With HSE06, we obtain for chalcopyrite MgSnP2 a calculated least direct gap of 2.10 eV and a calculated band gap with spin-orbit coupling of 2.09 eV. With r2SCAN, we obtain for Li2MgZr2N4 (space group R-3m) a net moment of 0.00 μB per atom. Calculations on Pb2La2O7 (space group Fd-3m) with r2SCAN+rVV10 yield a density of 8.08 g/cm³, an energy above competing phases of -118 meV/atom and a cohesive energy of 5.53 eV/atom. Calculations on Bi2PtIr2Te4 (space group P-3m1) with r2SCAN+rVV10 yield a net moment of 0.00 μB per atom. Calculations on ScInSe3 (space group R3m) with r2SCAN+rVV10 yield an energy of formation of -1.27 eV per atom. With r2SCAN, we obtain for PbO2 (space group Pnma) a shear modulus of 41 GPa and a Young's modulus of 110 GPa. Calculations on Pd2GaSn3 (space group R-3m) with r2SCAN yield a shear modulus of 22 GPa and a Young's modulus of 60 GPa. With r2SCAN, we obtain for ThOs2P2 (space group P4/nmm) a density of 13.38 g/cm³, an energy above competing phases of 34 meV/atom, a cohesive energy of 6.67 eV/atom and a states at Fermi level of 0.49 per eV per atom. With r2SCAN, we obtain for Ba6SrNi2W3O18 (space group P-3m1) a largest atomic moment of 1.68 μB, a magnetisation of 0.00 T and a lead of parallel spins over the best other order of -10 meV per magnetic atom. With r2SCAN, we obtain for monoclinic Li2TiO3 a bulk modulus of 119 GPa. With r2SCAN, we obtain for a (011)-oriented surface of SnO(SO4) (space group Pnma) an ionization potential of 9.40 eV. With r2SCAN, we obtain for the (001) surface of Li4Zn3S5 (space group I-4m2) a surface energy of 0.74 J/m². With r2SCAN, we obtain for BaZr4Tc3Bi (space group P4/nmm) a volume of 23.6 Å³ per atom. With PBEsol, we obtain for Tm6ZnSb2 (space group P-62m) (remark: 4f moments left out; the magnetic order is undecided) a largest atomic moment of 0.11 μB, a magnetisation of 0.09 T, a size of the spin polarisation at Fermi level of 3 % and a lead of parallel spins over the best other order of 4 meV per magnetic atom. As measured, LaNbO4 (C2/c) has a volume of 13.95 Å³/atom (diffraction). With r2SCAN+rVV10, we obtain for LaNbO4 (space group P2_1/c) a volume of 14.0 Å³ per atom. With r2SCAN, we obtain for a (0001)-oriented surface of Ni6As5Te3 (space group P-3m1) (without spin polarization) a work function of 4.65 eV.